First-principles data

ZnSe, (001) biaxial strain, ε = +3%; r²SCAN; mean atomic volume: 23 Å^3/atom; vs observed: unstrained ZnSe (F-43m): volume = 22.76 Å³/atom (diffraction)
monoclinic Sn3S4Se2 (space group #8), (001) biaxial strain, ε = -2.25%; r²SCAN+D3(BJ); mean atomic volume: 23 Å^3/atom
berlinite (AlPO4), uniaxial strain ∥ [11-20]: -1.5%; PBEsol; E(ε) − E(0): 0.685 meV atom⁻¹; longitudinal stress in uniaxial tension (+) or compression (−): -0.765 GPa
4H-CdI2; r²SCAN+D4 (remark: doubtful: it includes the strain energy of another functional's geometry); total energy with respect to the R3m structure: -0.95 meV atom⁻¹
Ba2ZrTiO6 (space group P4/mmm), -1% uniaxial strain along [001]; PBEsol; mean atomic volume: 14 Å^3/atom
ZrSn2PtSe8, sheet, ε_biax = +2.25% in plane; PET-OMAD-S (machine-learned potential); E(ε) − E(0): 8.334 meV atom⁻¹; mean in-plane stress (σxx + σyy)/2 (negative in compression): 1.398 N/m
MgGeO2 (space group P4mm), on the lattice of MgSnO2; PBE0@PBE; computed energy gap: 3.1 eV
NaLiFe2F6 (space group Amm2); SevenNet-l3i5 (machine-learned potential) (remark: doubtful: it relaxed to a cell whose proportions differ from the given one's by over 8%); wavenumber of the lowest-lying optical phonon at the Brillouin zone centre (negative if imaginary): -116.0 cm^-1
trigonal K2PdC2 (space group #164); PBE; mean atomic volume: 25 Å^3/atom
triclinic Ag2CO3 (space group #2); PBEsol; computed smallest valence-to-conduction band gap at the same k-point: 1.184 eV
Ca2AgO6I (space group Fm-3m); PBEsol; crystal density: 5.022 g/cm^3; average nearest-neighbor distance: 2.129 Å; unit cell dimension a: 8.161 Å; ⟨dNN⟩ (Ca site, 12-fold coordination): 2.888 Å
InBeN (space group P21/c); PBEsol; mean atomic volume: 13 Å^3/atom